DFT results

At the DFT (PBE) level, a B-for-Si substitution in silica (SiO2) (I-4, #82) (substituted fraction x = 1/12) shows a calculated widest DOS gap near the Fermi level EF of 5.221 eV and a calculated gap between the highest occupied and lowest unoccupied levels of 0.130 eV. As measured, undoped SiO2 (phase not stated) has a band gap of 9.0 eV (indirect).

According to PBEsol0, an Al-for-Ge substitution in Ge3Si3N8 (P-6, #174) (with 16.7% aluminum) (remark: doubtful) has a calculated widest DOS gap near the Fermi level EF of 3.834 eV, a total spin moment per cell of 0.500 μ_B and a largest on-site spin moment of 0.238 μ_B.

According to PBE0, SnGe3Si8 (P3m1, #156) has a calculated widest DOS gap near the Fermi level EF of 1.411 eV and a calculated gap between the highest occupied and lowest unoccupied levels of 1.411 eV.

According to DFT (PBE), spinel tin nitride (Fd-3m, #227) has a calculated widest DOS gap near the Fermi level EF of 0.602 eV and a calculated gap between the highest occupied and lowest unoccupied levels of 0.602 eV. Experiment gives it a band gap of 1.55 eV (γ, spinel).

At the hybrid DFT (HSE06) level, a Ge-for-P substitution in Al2PAs (R3m, #160) (biaxially strained by +1.2% in the (0001) plane ({111} in cubic notation), substituted fraction 1/7) shows a calculated widest DOS gap near the Fermi level EF of 1.314 eV, a calculated gap between the highest occupied and lowest unoccupied levels of 0.359 eV and a largest on-site spin moment of 0.221 μ_B.

According to DFT (r2SCAN), a Se-for-Cl substitution in Ac2O2BrCl (P4mm, #99) (substituted fraction x = 1/4) has a calculated widest DOS gap near the Fermi level EF of 3.477 eV and a calculated gap between the highest occupied and lowest unoccupied levels of 0.576 eV.

According to HSE06@PBE, HfZrGe2O8 (I-4, #82) has a calculated widest DOS gap near the Fermi level EF of 5.891 eV and a calculated gap between the highest occupied and lowest unoccupied levels of 5.891 eV.

At the HSE06@PBE level, Ga substituting for Al in InAlP2 (P-4m2) (1 in 8) shows a calculated widest DOS gap near the Fermi level EF of 2.256 eV and a calculated gap between the highest occupied and lowest unoccupied levels of 2.256 eV. Experimentally, Al0.5In0.5P (alloy, F-43m) has a smallest direct gap of 2.69 eV (film, 5 K).